First-principles data

(111)-oriented Pb surface (#225), reconstruction not included
functional: LDA on rescaled PBEsol geometries
remark: not checked against measurements
electron work function: 4.05 eV
lab value: work function = 4.05 eV (single crystal, (111) face, angle-resolved photoemission)

(331)-oriented Cu surface (#225), non-reconstructed, misoriented from the (111) plane
functional: r2SCAN+rVV10 on rescaled PBEsol geometries
remark: not checked against measurements
electron work function: 4.52 eV
lab value: Cu (fcc, Fm-3m): work function = 4.6 eV

pseudomorphic platinum film two atomic layers thick on (111)-oriented iridium
functional: r2SCAN+rVV10
remark: the added element's arrangement is assumed
electron work function: 5.84 eV

(110)-oriented CuAl surface (#12), outer planes as cut: Cu/Al/Al/Al at depths of 0.0/0.5/0.9/1.4 Å, axes: 12.1 × 4.1 × 6.9 Å
functional: r2SCAN+rVV10//rev-vdW-DF2
remark: not checked against measurements
electron work function: 4.42 eV

(3-1-20)-oriented Ru surface (#194), vicinal, unreconstructed, terrace plane: (10-10), terrace termination: short d<sub>12</sub>, edge termination: lowest PBEsol energy, min. CN: 7 (Ru)
functional: GGA-PBEsol
remark: not checked against measurements
electron work function: 4.59 eV
lab value: Ru (hcp, P63/mmc): work function = 4.8 eV (polycrystal)

PtSi (Pnma), (201) surface, outer planes as cut: Pt/Si/Si/Pt at depths of 0.0/0.3/0.6/0.9 Å, axes: 5.7 × 3.6 × 6.0 Å
functional: optB88-vdW//rev-vdW-DF2
remark: not checked against measurements
electron work function: 5.10 eV
lab value: PtSi (Pnma): work function = 5.4 eV (approximate mid-value of reported values)

(100)-oriented Al<sub>3</sub>Ta surface (#139), axes: 3.8 × 3.8 × 8.6 Å
functional: r2SCAN+rVV10//rev-vdW-DF2
remark: not checked against measurements
electron work function: 4.45 eV
lab value: Al3Ta (phase not stated): work function = 3 eV (1500 K, approximate)

MoSi<sub>2</sub>, (4 3 -1) free surface, C11b structure, unreconstructed, vicinal to (110), lowest-energy edge termination in PBEsol at midway chemical potentials, whose least coordinated atom is Si with 5 neighbours, stoichiometric
functional: r2SCAN+rVV10 on rescaled PBEsol geometries
remark: not checked against measurements
electron work function: 4.30 eV

(335)-oriented Rh surface (#225), non-reconstructed, misoriented from the (111) plane
functional: LDA on rescaled PBEsol geometries
remark: not checked against measurements
electron work function: 5.31 eV
lab value: Rh (fcc, Fm-3m): work function = 4.98 eV (298 K)

TiSi (Pnma), (100) surface, outer planes as cut: Si/Ti/Ti/Si at depths of 0.0/0.9/1.8/2.7 Å, axes: 6.5 × 3.6 × 5.0 Å
functional: r2SCAN+rVV10//rev-vdW-DF2
remark: not checked against measurements
electron work function: 4.89 eV

(310)-oriented CoSi surface (#198), outer planes as cut: Si/Co/Co/Si at depths of 0.0/0.1/0.2/0.3 Å
functional: rev-vdW-DF2
remark: not checked against measurements
electron work function: 4.95 eV
lab value: CoSi (P213): work function = 4.87 eV (polycrystal)

(201)-oriented NiSi surface (#62), outer planes as cut: Ni/Si/Ni/Ni at depths of 0.0/0.2/0.3/1.1 Å, axes: 5.2 × 3.4 × 5.6 Å
functional: rev-vdW-DF2
remark: not checked against measurements
electron work function: 4.90 eV
lab value: NiSi (Pnma): work function = 4.82 eV

Au(111) under 1.5% of biaxial compression
functional: RPBE
electron work function: 4.95 eV

(501)-oriented NiAl surface (#221), unreconstructed, vicinal to Al-terminated (100), second most stable step-edge termination (PBEsol, mid-range chemical potentials), lowest-coordinated atom 6-fold Al, excess of 0.5 Al atoms per period relative to bulk plus terraces
functional: RPBE on rescaled PBEsol geometries
remark: not checked against measurements
electron work function: 3.99 eV
lab value: NiAl (CsCl structure (B2), Pm-3m): work function = 4.81 eV ((110) face, photoemission low-energy cutoff)

(111)-oriented HfSi surface (#62), outer planes as cut: Hf/Si/Hf/Hf at depths of 0.0/0.1/0.4/0.7 Å, axes: 6.9 × 3.8 × 5.2 Å
functional: r2SCAN+rVV10//rev-vdW-DF2
remark: not checked against measurements
electron work function: 4.02 eV

Pt2Si (I4/mmm), (301) surface, outer planes as cut: Pt/Si/Pt/Pt at depths of 0.0/0.3/0.6/1.3 Å, axes: 4.0 × 4.0 × 6.0 Å
functional: r2SCAN+rVV10//rev-vdW-DF2
remark: not checked against measurements
electron work function: 5.21 eV
lab value: Pt2Si (I4/mmm): work function = 5.17 eV (photoemission in ultrahigh vacuum)

NiSi2, (221) surface, fluorite structure, unreconstructed, terrace ending in a whole Si-Ni-Si layer, vicinal to (111), third lowest-energy edge termination in PBEsol at midway chemical potentials, whose least coordinated atom is Si with 4 neighbours, with 1 more Si atom per period than the crystal and its terraces would have
functional: GGA-PBEsol
remark: not checked against measurements
electron work function: 4.87 eV

(320)-oriented W surface (#229), non-reconstructed, misoriented from the (110) plane
functional: GGA-PBEsol
remark: not checked against measurements
electron work function: 4.59 eV
lab value: work function = 4.4 eV ((320) face)

NbSi2 (P6422), (10-12) surface, outer planes as cut: Si2/Si/NbSi/Nb at depths of 0.0/0.5/0.9/1.3 Å
functional: rev-vdW-DF2
remark: not checked against measurements
electron work function: 4.96 eV
lab value: NbSi2 (P6222): work function = 4.18 eV (298 K)

RhSi (Pnma), (101) surface, outer planes as cut: Rh2/Si/Si/Si at depths of 0.0/0.2/0.7/1.8 Å, axes: 5.6 × 3.1 × 6.4 Å
functional: optB88-vdW//rev-vdW-DF2
remark: not checked against measurements
electron work function: 4.78 eV

(213)-oriented NbAl<sub>3</sub> surface (#139), outer planes as cut: Nb/Al/Al/Al at depths of 0.0/0.4/0.7/1.1 Å, axes: 3.8 × 3.8 × 8.6 Å
functional: rev-vdW-DF2
remark: not checked against measurements
electron work function: 4.02 eV

Mo3W surface alloy on Mo(110), confined to the top layer
functional: RPBE
remark: the added element's arrangement is assumed
electron work function: 4.50 eV

one layer of pseudomorphic Ti on Ta(110)
functional: RPBE
remark: the added element's arrangement is assumed
electron work function: 3.82 eV

Al3Ta surface alloy on Al(111), confined to the top layer
functional: RPBE
remark: the added element's arrangement is assumed
electron work function: 4.00 eV

(101)-oriented ZrAl<sub>3</sub> surface (#139), outer planes as cut: Zr/Al/Al/Al at depths of 0.0/0.5/1.0/1.5 Å, axes: 4.0 × 4.0 × 17.3 Å
functional: optB88-vdW//rev-vdW-DF2
remark: not checked against measurements
electron work function: 3.73 eV
lab value: ZrAl3 (phase not stated): work function = 3.31 eV (1400 K, approximate)

Co(0001) with W in a quarter of its top layer
functional: RPBE
remark: the added element's arrangement is assumed
electron work function: 4.96 eV

(021)-oriented ScSi surface (#63), outer planes as cut: Sc/Si/Si/Sc at depths of 0.0/1.1/1.6/2.8 Å, axes: 4.0 × 9.9 × 3.7 Å
functional: RPBE//rev-vdW-DF2
remark: not checked against measurements
electron work function: 2.27 eV

IrSi (Pnma), (201) surface, outer planes as cut: IrSi/IrSi/Ir/Si at depths of 0.0/1.0/1.2/1.6 Å, axes: 5.6 × 3.3 × 6.3 Å
functional: rev-vdW-DF2
remark: not checked against measurements
electron work function: 5.11 eV
lab value: IrSi (Pnma): work function = 5.08 eV (photoemission in UHV)

bare C54-TiSi2(001)
functional: RPBE
remark: the thin slab distorts; the surface is metastable, as it has a lower form
electron work function: 3.66 eV

(210)-oriented Mo<sub>3</sub>Si surface (#223), outer planes as cut: Mo/Si/Mo/Mo4Si at depths of 0.0/0.5/1.1/1.6 Å
functional: r2SCAN+rVV10//rev-vdW-DF2
remark: not checked against measurements
electron work function: 4.09 eV

(100)-oriented ZrSi<sub>2</sub> surface (#63), axes: 3.7 × 14.8 × 3.7 Å
functional: RPBE//rev-vdW-DF2
remark: not checked against measurements
electron work function: 4.25 eV
lab value: ZrSi2 (Cmcm): work function = 4.1 eV

(100)-oriented Al<sub>3</sub>Ti surface (#139), axes: 3.8 × 3.8 × 8.6 Å
functional: optB88-vdW//rev-vdW-DF2
remark: not checked against measurements
electron work function: 4.53 eV